Computed values

crystal  symmetry  experiment  functional  result
Cs4Hg3Cd3Te6S2  C2  -  HSE  computed E_g (direct) 2.13 eV; computed electronic band gap E_g with SOC included 1.90 eV
CaHgO2  R-3m  -  r²SCANh  computed E_g (direct) 4.08 eV; computed electronic band gap E_g with SOC included 3.59 eV; theoretical density 6.59 g/cm3; energy relative to competing phases -111 meV atom⁻¹
LiCu3Hf2O6  C2/m  -  r²SCAN+U  computed E_g (direct) 2.86 eV
(BF3)3(OF2)2  C2  -  HSE  computed E_g (direct) 5.99 eV
Zn3As2  P-1  Zn3As2 (I41/acd): band gap = 1.0 eV  HSE  computed E_g (direct) 0.97 eV
LiCuSn2Te3  R3m  -  HSE  computed E_g (direct) 0.70 eV; theoretical density 5.98 g/cm3
Mg3Be2P2S2  P-3m1  -  HSE06+D3  computed E_g (direct) 3.35 eV; theoretical density 2.67 g/cm3; energy relative to competing phases 15 meV atom⁻¹
BiCoTeO6  P-31c  -  r²SCAN+U  computed E_g (direct) 2.40 eV
BaW6O12  R-3  -  HSE  computed E_g (direct) 3.05 eV
Zr2P4O13S  C2  -  HSE  computed E_g (direct) 3.76 eV; computed electronic band gap E_g with SOC included 3.73 eV
In3PS3  C2221  In3PS3 (cubic): density = 4.99 g/cm³  HSE  computed E_g (direct) 1.97 eV; theoretical density 4.14 g/cm3; energy relative to competing phases 28 meV atom⁻¹
(NO)(BF4)  P212121  -  HSE  computed E_g (direct) 5.18 eV
CsRbAu2  Fm-3m  -  r²SCAN  computed E_g (direct) 1.95 eV
InRhS3  R3c  -  HSE  computed E_g (direct) 1.11 eV
Pb3(AsO4)2  P21/c  -  HSE  computed E_g (direct) 4.74 eV
Sr3CaCo4N4  Pmmm  -  HSE  computed E_g (direct) 0.79 eV